Simulation summary

InY<sub>2</sub>N<sub>3</sub> (P-3m1) | GW (G0W0 from PBE) | theoretical energy band gap 1.92 eV
wurtzite GaN (P6<sub>3</sub>mc) | mBJ | theoretical energy band gap 3.11 eV; vs measured: band gap 3.4 eV (wurtzite, optical)
TiSiN (I-4m2) | r2SCAN+SOC | theoretical energy band gap 0.00 eV
NaCl (Fm-3m), same cell size and shape as NaBr | GW (G0W0 from LDA) | theoretical energy band gap 7.49 eV; vs measured: unstrained NaCl (NaCl type, Fm-3m): band gap 8.5 eV
bulk Janus 2H-MoSSe | HSE06@PBE | theoretical energy band gap 1.23 eV; vs measured: MoSSe (Janus 1H monolayer, P3m1): optical gap 1.75 eV (monolayer, 77 K, photoluminescence)
ordered Sc<sub>0.5</sub>In<sub>0.5</sub>N (P-4m2), +2.4% uniaxial deformation along [001] | GW (G0W0 from PBEsol) | theoretical energy band gap 2.05 eV
2H-Si<sub>0.5</sub>Ge<sub>0.5</sub>, (0001) in-plane biaxial strain of +2.4% | GFN1-xTB (tight binding) | theoretical energy band gap 0.37 eV; vs measured: Si0.5Ge0.5 (alloy, amorphous): optical gap 1.45 eV (film, hydrogenated a-Si,Ge:H, about 50 at.% Ge, glow discharge, Tauc plot)
zinc-blende ZnS (F-43m), +0.75% uniaxial strain along [111] | GW (G0W0 from PBE) | theoretical energy band gap 3.35 eV; vs measured: unstrained ZnS (β, F-43m): band gap 3.6 eV (0 K)
fcc Ir (Fm-3m), +4.5% shear strain between [001] and [110] | r²SCAN | theoretical energy band gap 0.00 eV; vs measured: unstrained Ir (Fm-3m): band gap 0 eV (a metal, no gap)
ordered Mg<sub>0.5</sub>Zn<sub>0.5</sub>O (P-6m2), -1% uniaxial deformation along [1-100] | HSE06@PBE | theoretical energy band gap 3.03 eV; vs measured: Mg0.5Zn0.5O (alloy, P63mc): band gap 4.5 eV (film)
rock-salt CsH | HSE06@PBE | theoretical energy band gap 3.16 eV; vs measured: band gap 4.4 eV (at zero pressure)
AuCu3-type Ga<sub>3</sub>Sc, (111) in-plane biaxial strain of -1.5% | GGA-PBEsol | theoretical energy band gap 0.00 eV; vs measured: unstrained Ga3Sc (Pm-3m): band gap 0 eV (a metal, no gap)